Computed values

## cubic Cu2AlSi [No. 225]
r2SCAN+rVV10 results
atomic volume: 12.9 Å3/atom

## monoclinic Ga2AlB2P5 [No. 8], constrained to the Ga2AlB2As5 lattice
HSE results
theoretical lowest direct band-gap energy E_dir: 1.655 eV

## tetragonal Hf2ZrRh [No. 123], uniaxial strain ∥ [110]: +1.6%
GGA-PBEsol results
electronic density of states near the Fermi level (within about 0.2 eV): 0.906 states/eV per atom
average Fermi velocity: 3.547 10⁵ m/s
strain energy Es: 2.031 meV/atom
uniaxial tensile stress (negative in compression): 2.118 GPa

## rhombohedral Au2SnSb [No. 166], (11-20) biaxial strain, ε = -0.75%
r²SCAN results
lowest q = 0 optical phonon frequency ν_opt (minus sign if imaginary): 80.70 1/cm

## rhombohedral Cd2Zn3S2Te3 [No. 160], (0001) biaxial strain, ε = +2.4%
GGA-PBEsol results
theoretical Eg: 0.22 eV

## AuInTe4 [C2/m], +3% biaxial strain in the (001) plane
HSE results
remark: doubtful: the cell's symmetry or starting geometry may have kept it from a lower structure
lowest q = 0 optical phonon frequency ν_opt (minus sign if imaginary): -69.76 1/cm

## rock-salt PbSe [No. 225], sheared by +5.4% between the [001] and [110] axes
optB88-vdW results
lowest q = 0 optical phonon frequency ν_opt (minus sign if imaginary): 25.61 1/cm

## trigonal K3Ta2NbO9 [No. 164]
MACE-MPA-0 (machine-learned potential) results
atomic volume: 13.2 Å3/atom

## A15 Cr3Si, (001) biaxial strain, ε = -2.4%
HSE results
atomic volume: 10.6 Å3/atom
measured: unstrained Cr3Si (Pm-3n): volume = 11.81 Å³/atom (diffraction)

## tetragonal Mg3SnSe4 [No. 123], constrained to the Mg3SnS4 lattice
HSE results
electronic density of states near the Fermi level (within about 0.2 eV): 0.019 states/eV per atom

## orthorhombic SrMgPt2Ga4 [No. 38]
PET-OMat-S (machine-learned potential) results
remark: without LO-TO splitting
top zone-centre optical mode: 199 1/cm

## cubic Tl2NaIrF6 [No. 225]
DD-r2SCANH results
theoretical Eg: 5.54 eV